According to DFT-r2SCAN, monoclinic Rb<sub>3</sub>KHg<sub>2</sub>Pb<sub>2</sub> [Pm, no. 6] (remark: doubtful: the gap is so narrow that the bands may be inverted) has a directionally averaged hole effective mass (harmonic mean) of 0.697 m_e. At the mBJ level, akimotoite (MgSiO3) [R-3] (+3% biaxial strain in the (11-20) plane) shows a median optical transition energy of 15.32 eV. According to DFT-PBEsol, orthorhombic Mn<sub>5</sub>Ni<sub>6</sub>Si [Immm, no. 71] has a ΔE<sub>f</sub> of -0.1 eV per atom. According to DFT-HSE06, trigonal Fe<sub>2</sub>Co [P-3m1, no. 164] ((0001) in-plane biaxial strain of -1.2%) has a theoretical bandgap of 0.0 eV. At the DFT-HSE06 level, triclinic Na<sub>4</sub>Ga<sub>4</sub>As<sub>3</sub>P [P1, no. 1] shows a theoretical bandgap of 0.8 eV. At the DFT-r2SCAN level, MgCdZn2S4 [I-42m] (+2.25% biaxial strain in the (001) plane) shows a directionally averaged hole effective mass (harmonic mean) of 0.559 m_e, an E<sub>strain</sub> of 4.470 meV atom⁻¹ and an average in-plane normal stress (+ tensile, − compressive) of 1.461 GPa. According to PET-OMat-S (machine-learned potential), tetragonal MoFe<sub>8</sub> [I4/mmm, no. 139] has a V/N of 11 Å³/atom. At the MACE-MPA-0 (machine-learned potential) level, RuNi2Al3 [P-3m1] shows an incompressibility of 177 GPa. At the SOGGA level, monoclinic RbAsI<sub>4</sub>O<sub>12</sub> [C2, no. 5] shows a theoretical E<sub>g</sub> (direct) of 3.189 eV. At the rev-vdW-DF2 level, trigonal VSn<sub>2</sub>PtS<sub>8</sub> [P-3m1, no. 164] (FM) shows a largest on-site spin moment of 1.176 μ_B. According to evGW0@PBEsol, tetragonal BaCdAsF [P4/nmm, no. 129] (under uniaxial strain of +1.5% in the [001] direction, other dimensions fixed) has a theoretical E<sub>g</sub> (direct) of 1.681 eV. According to DFT (LDA), CoIn3 [P42/mnm] (+0.8% biaxial strain in the (100) plane) has an electronic density of states near the Fermi level (within about 0.4 eV) of 0.487 states/eV per atom. According to DFT-HSE06, hexagonal IrGa<sub>2</sub>Al<sub>6</sub> [P-62m, no. 189] has a ΔE<sub>f</sub> of -0.3 eV per atom. According to DFT-HSE06, Ca5Ir3S12 [P-62m] has a V/N of 20 Å³/atom. At the SevenNet-0 (machine-learned potential) level, Sc4ZnCuGa2 [P4/mmm] shows a frequency of the lowest Γ-point optical mode (negative values denote imaginary frequencies) of 41.50 cm⁻¹. Experiment gives C8H4N2 (P21/c) at ambient pressure a volume of 11.77 Å³/atom (293 K, diffraction). According to PET-OMat-S+D3(BJ) (machine-learned potential), monoclinic C<sub>8</sub>H<sub>4</sub>N<sub>2</sub> [P2<sub>1</sub>/c, no. 14] (P = 2 GPa) has a V/N of 10 Å³/atom. At the r2SCAN+D3(BJ) level, HfPt2S3Se3 [P3m1] shows a conduction-band effective mass of 0.42 m_e. At the DFT-PBEsol level, V4SnC2Se [P-6m2] shows a ΔE<sub>f</sub> of -0.5 eV per atom. According to DFT-PBEsol, hexagonal NaNi<sub>2</sub>Ga [P6<sub>3</sub>/mmc, no. 194] has a crystallographic density D<sub>x</sub> of 4.819 g cm⁻³, an average nearest-neighbour interatomic distance of 2.463 angstrom, an a of 4.058 angstrom, a length of lattice vector c of 10.15 angstrom and a ⟨d⟩ from the Na site to its 2 NNs of 2.786 angstrom. According to DFT-HSE06, tetragonal K<sub>3</sub>Mg<sub>2</sub>F<sub>7</sub> [I4/mmm, no. 139] has a theoretical E<sub>g</sub> (direct) of 9.210 eV and a median optical transition energy of 20.60 eV. At the GLLB-SC level, tetragonal Pb<sub>4</sub>STe<sub>3</sub> [P4/mmm, no. 123] (under uniaxial strain of +2% in the [001] direction, other dimensions fixed) shows a theoretical bandgap of 0.7 eV. According to DFT-HSE06, hexagonal Mn<sub>2</sub>Co<sub>3</sub>Si [P6<sub>3</sub>/mmc, no. 194] has a ΔE<sub>f</sub> of -0.3 eV per atom. According to DFT (LDA), rhombohedral RbBiSTe [R3m, no. 160] (remark: without LO-TO splitting) has a top zone-centre optical mode of 212 cm⁻¹. According to DFT-HSE06, orthorhombic Zr<sub>6</sub>AlCrO<sub>2</sub> [Amm2, no. 38] has an electronic density of states near the Fermi level (within about 0.2 eV) of 0.510 states/eV per atom.